[hybrid DFT (HSE06)] ZnAl2GeN4 (I-42m): computed minimum direct energy gap = 4.27 eV
[DFT (r2SCAN)] LiAlTe2 (I-42d): ΔHf = -0.9 eV atom⁻¹
[DFT (r2SCAN)] Heusler Zn₂AuAg: cell volume per atom = 16 Å3/atom [measured: volume 15.60 Å³/atom (diffraction)]
[DFT (r2SCAN)] Al₄CuMn₃ (Pmmm, orthorhombic), (111)-oriented surface: surface energy = 1.7 J/m2
[DFT (r2SCAN)] Pt₂PdMg₈ (C2/m, monoclinic): total magnetic moment per atom = 0.0 μB per atom
[hybrid DFT (HSE06)] NbCoSn (F-43m): computed minimum direct energy gap = 1.68 eV
[r2SCAN+rVV10] InScS₃ (Cmc2₁, orthorhombic), (010)-oriented surface: surface energy = 0.1 J/m2
[r2SCAN+U] Ni₇Na₂O₁₄ (P1̄, triclinic): highest magnetic moment on any atom = 0.93 μB, μ0M = 0.00 T, energy of the lowest non-ferromagnetic order relative to the ferromagnetic state = -5 meV per magnetic atom
[AFQMC on the volume (with the RPA's size correction and r2SCAN+rVV10's curve)] CaLi₂O₂ (P3̄m1, trigonal): B_AFQMC = 96.6 GPa, equilibrium volume V0 from auxiliary-field QMC = 10.52 Å3/atom
[r2SCAN+rVV10] Sb₃AsS₆ (Pmc2₁, orthorhombic): density ρ = 4.38 g/cm3, formation energy with respect to competing phases = 20 meV atom⁻¹, cohesive energy Ec = 3.25 eV atom⁻¹
[HSE06 with spin-orbit coupling] Pd₃CaP₂ (C2/m, monoclinic): computed band gap Eg = 0.0 eV
[r2SCAN+U] TlCu(CO₃)(OH) (P6₃/m, hexagonal) (remark: the magnetic order is undecided): highest magnetic moment on any atom = 0.73 μB, μ0M = 0.11 T, energy of the lowest non-ferromagnetic order relative to the ferromagnetic state = 0.0 meV per magnetic atom
[hybrid DFT (HSE06)] RbAlP (C2/m): computed minimum direct energy gap = 1.61 eV
[DFT (r2SCAN)] ordered Mg₀.₂₅Zn₀.₇₅O (Pm3̄m, cubic): B0 = 186 GPa
[hybrid DFT (HSE06)] ZnIn2SnO6 (R3): computed band gap Eg = 3.0 eV
[derived from the RPA on formation and cohesion (on r2SCAN's orbitals)] Bi₃Te₄ (R3̄m, rhombohedral): RPA formation energy of the compound per Bi atom = -0.35 eV
[DFT (r2SCAN)] ordered Ge₀.₁₂₅Si₀.₈₇₅ (R3m, rhombohedral): B0 = 94 GPa
[AMSET (on r2SCAN's bands)] erbium oxysulfide (P3̄m1, trigonal): electron mobility (μe) of the cell's absorber = 46.5 cm² V⁻¹ s⁻¹, hole mobility (μh) of the cell's absorber = 20.9 cm² V⁻¹ s⁻¹
[DFT (r2SCAN)] BeFe₂ (I4/mcm, tetragonal): computed band gap Eg = 0.0 eV
[OFR2] B2 TiCo (Pm-3m): ΔHf = -0.4 eV atom⁻¹ [measured: formation enthalpy -82.6 kJ/mol, or -0.428 eV/atom (298 K, direct synthesis calorimetry)]
[DFT (r2SCAN)] Zr₅HfN₆ (P6₃/mcm, hexagonal): ΔHf = -2.0 eV atom⁻¹
[DD-r2SCANH] sodium hexafluorophosphate (Fm3̄m, cubic): computed band gap Eg = 15.2 eV
[r2SCAN+DMFT at 600 K with a fixed double counting, paramagnetic] FeB-type NiY: DMFT-calculated electronic gap of the paramagnet = 0.0 eV, DMFT mass enhancement = 1.07, DMFT Sommerfeld coefficient per mole of formula units = 3.9 mJ/(mol K²), largest equal-time local moment along one axis in DMFT = 0.97 μB, max. long-lived local moment mz (DMFT, PM phase) = 0.03 μB
[hybrid DFT (HSE06)] VTaO₄ (I4₁md, tetragonal): computed minimum direct energy gap = 2.85 eV, density ρ = 7.42 g/cm3, formation energy with respect to competing phases = -39 meV atom⁻¹
[hybrid DFT (HSE06)] Al2SnO4 (Ama2): computed minimum direct energy gap = 4.73 eV
[hybrid DFT (HSE06)] In₂CdF₄ (I4/mmm, tetragonal): computed minimum direct energy gap = 2.25 eV
[AMSET (on r2SCAN's bands)] stannite Cu2ZnSiTe4 (I-42m): electron mobility (μe) of the cell's absorber = 597.1 cm² V⁻¹ s⁻¹, hole mobility (μh) of the cell's absorber = 290.7 cm² V⁻¹ s⁻¹
[the RPA on formation and cohesion (on r2SCAN's orbitals)] TaBaO₃ (Pm3̄m, cubic): E_coh (RPA) = 6.56 eV atom⁻¹, formation energy from exact exchange plus RPA correlation (EXX+RPA) = -3.11 eV atom⁻¹
[DFT (r2SCAN)] FeGa6Si2 (P-62m): cell volume per atom = 16 Å3/atom
[DFT (r2SCAN)] AlCr₃ (R3̄m, rhombohedral): highest magnetic moment on any atom = 2.49 μB, μ0M = 0.00 T, energy of the lowest non-ferromagnetic order relative to the ferromagnetic state = -274 meV per magnetic atom
[r2SCAN with spin-orbit coupling] Nb₃Sb₂Te₅ (I4̄3m, cubic): signed inversion gap at the r2SCAN level (positive if normal, negative if inverted) = 1.27 eV
[rev-vdW-DF2] As₂Se₂S (C2/m, monoclinic): cell volume per atom = 23 Å3/atom